Task: estimate the LAK result for NiCa₄ in Pm3̄m.
Answer: atomic volume 35.9 Å³ per atom

Task: estimate the PBEsol result for ordered PbSe₀.₇₅Te₀.₂₅ in R3m.
Answer: atomic volume 38.1 Å³ per atom

Q: What does r2SCAN give for Co₂CaAs₂ in P3̄m1?
A: The atomic volume is 17.4 Å³ per atom.

Task: estimate the HISS result for InNb₄C₂P in P6̄m2.
Answer: atomic volume 14.4 Å³ per atom

Q: What does PBEsol give for Ga₄InP₂As₃ in I4̄m2?
A: The atomic volume is 22.7 Å³ per atom.

Q: What does vdW-DF-cx give for In₄CuIr in P4/mmm?
A: The atomic volume is 21.4 Å³ per atom.

Task: estimate the MS2 result for In₃Ir₂Ti₃ in P6̄2m.
Answer: atomic volume 17.4 Å³ per atom

Task: estimate the r2SCAN result for Pb₄SrBaTe₆ in C2/m (uniaxial strain ∥ [010]: -2.4%).
Answer: atomic volume 36.7 Å³ per atom

Task: estimate the PET-OMAD-S (machine-learned potential) result for BiNa₂Cs in Pmmn (at 6 GPa).
Answer: atomic volume 26.7 Å³ per atom

Task: estimate the CAM-B3LYP result for AlCdSbSe in R3m (-3% equibiaxial strain in (0001)).
Answer: atomic volume 27.8 Å³ per atom

Task: estimate the PBEsol result for AgAl2Se3I in Cm.
Answer: atomic volume 26.6 Å³ per atom

Q: What does LDA give for Zn₂SiGeSe₆ in R3?
A: The atomic volume is 21.1 Å³ per atom.

Q: What does r2SCAN give for Ir₇NiTa₄ in C2/m?
A: The atomic volume is 15.0 Å³ per atom.

In experiments on InN (P63mc) at ambient pressure, the volume is 15.39 Å³/atom (diffraction).
Task: estimate the r²SCANh result for InN in F4̄3m (at 7.5 GPa).
Answer: atomic volume 14.8 Å³ per atom

Task: estimate the PBEsol result for Al₂Ga₂InN₅ in Cm.
Answer: atomic volume 11.7 Å³ per atom

Task: estimate the r2SCAN result for Sn₃AgCa in I4mm.
Answer: atomic volume 27.4 Å³ per atom

Q: What does PET-MAD-S 1.6 (machine-learned potential) give for Sn₃InAu₄ in Pmm2?
A: The atomic volume is 22.8 Å³ per atom.

Q: What does CHGNet 0.3.0 (machine-learned potential) give for HfCo₂Si₂ in I4/mmm?
A: The atomic volume is 13.3 Å³ per atom.

Q: What does r2SCAN give for ordered Hg₀.₅Zn₀.₅Se in Pmc2₁?
A: The atomic volume is 25.9 Å³ per atom.

Task: estimate the PET-MAD-S 1.6 (machine-learned potential) result for In₄NAs₃ in Amm2.
Answer: atomic volume 24.7 Å³ per atom

Q: What does PBEsol give for In₂GaZnAu₄Sr₂ in C222?
A: The atomic volume is 22.7 Å³ per atom.

Task: estimate the PET-MAD-S 1.6+D3(BJ) (machine-learned potential) result for Pb₂MgI₆ in C2/m (uniaxial strain ∥ [010]: +3%).
Answer: atomic volume 40.6 Å³ per atom

Q: What does PET-OMat-S (machine-learned potential) give for WPtCaO₆ in P312?
A: The atomic volume is 13.5 Å³ per atom.

As measured, unstrained Nb4N5 (I4/m) has a volume of 11.28 Å³/atom (diffraction).
Task: estimate the HSEsol result for Nb₄N₅ in I4/m (uniaxial strain ∥ [100]: +1.5%).
Answer: atomic volume 11.0 Å³ per atom